RuNi$_2$Si$_6$ [P$\bar{3}$m1] by SCAN -> DOS near E$_F$ (about ±0.2 eV) 0.224 states/eV per atom
MgPbSSe [R3m], under biaxial strain of -0.8% in the (11$\bar{2}$0) plane by LDA -> hole effective mass m$_h$* harmonically averaged over directions 0.256 m_e, ΔE vs. the undeformed cell 1.064 meV/atom, avg. in-plane stress (+ = tension) -0.963 GPa
ordered Hf$_{0.5}$Zr$_{0.25}$Ti$_{0.25}$S$_{0.5}$Se$_{1.5}$ [Cm], under biaxial strain of +1.5% in the (100) plane by rev-vdW-DF2 -> ΔE vs. the undeformed cell 3.886 meV/atom, avg. in-plane stress (+ = tension) 1.875 GPa
PtSe [Fm$\bar{3}$m] by WC -> DOS near E$_F$ (about ±0.2 eV) 0.515 states/eV per atom, average v$_F$ 10.99 10⁵ m/s, VRH shear modulus G 32.32 GPa, aggregate Young's modulus Y (VRH) 90.49 GPa, c$_{11}$ 290.4 GPa, c$_{12}$ 80.41 GPa
Sc2Co2N3Cl3 [P-6m2] by PBE (remark: not the ground state) -> volume per atom 15.3 Å3/atom
ordered GaSe$_{0.5}$S$_{0.5}$ [R3m] by PBE+D3(BJ) -> formation energy per atom -0.63 eV atom⁻¹
Ge$_2$MoCrTe$_6$, two-dimensional structure, in-plane uniaxial ε = +1%, ⊥ shortest lattice translation by rVV10 -> magnetic moment per atom 0.60 μB/atom
LuYO$_3$ [P3m1], -0.5% strain applied along the [11$\bar{2}$0] axis by PBEsol -> ΔE vs. the undeformed cell 0.066 meV/atom, stress along the uniaxial loading direction (positive for tension) -0.341 GPa
rock-salt SnSb [Fm-3m] by PBEsol (remark: doubtful) -> DOS near E$_F$ (about ±0.2 eV) 0.458 states/eV per atom
AuSb$_4$ [C2/c] by PET-OMAD-S (machine-learned potential) -> compression modulus 58 GPa
YNi$_4$Zn$_8$ [I4/mmm] by PBE -> computed E$_g$ sampled on the k-grid (possibly larger than the full-zone gap, set to 0 when less than 0.1 eV) 0.00 eV
trigonal MnBi$_2$Se$_4$ by optB88-vdW -> maximum site-projected spin moment 4.422 Bohr magnetons [observed: MnBi2Se4 (C2/m): ordered moment = 3.45 μB (single crystal, for Mn, 4.2 K, single-crystal neutron diffraction)]